Compound & Symmetry & Case & observed & Functional & Result \\
\hline
Be$_{3}$Cl$_{3}$PS$_{2}$Si & I2$_{1}$2$_{1}$2$_{1}$ & - & - & r2SCAN+rVV10 & net magnetic moment μ 0.00 μB/atom \\
SrCaHf$_{2}$O$_{6}$ (strontium calcium hafnium oxide) & Pmc2$_{1}$ & - & - & evGW0 from r2SCAN & minimum vertical QP gap in eigenvalue-only self-consistent GW with fixed W (evGW0) 7.06 eV \\
ZnTa$_{2}$O$_{6}$ (zinc tantalum oxide) & P-31m & - & - & r²SCAN & bulk elastic modulus 152 GPa \\
V$_{3}$O (vanadium oxide) & C2/m & (20-1)-oriented surface & - & r²SCAN & surface energy 2.46 J/m² \\
SrTa$_{4}$O$_{11}$ (strontium tantalum oxide) & P6$_{3}$22 & no spin & SrTa4O11 (P6322): volume 13.05 Å³/atom (295 K, diffraction) & r²SCAN & cell volume per atom 13.1 Å³ per atom \\
Zn$_{3}$Te$_{4}$ (zinc telluride) & C2/c & - & - & r2SCAN+rVV10 & ρ$_{calc}$ 5.68 g/cm^3; energy above the convex hull of competing phases 79 meV per atom; cohesive energy 2.51 eV/atom \\
CuNSTh & R-3m & - & - & r²SCAN & cell volume per atom 17.3 Å³ per atom \\
Ba$_{8}$ZrTi$_{7}$O$_{24}$ (barium zirconium titanium oxide) & I4mm & - & - & HSE & bandgap calculated with spin–orbit coupling (SOC) 3.34 eV \\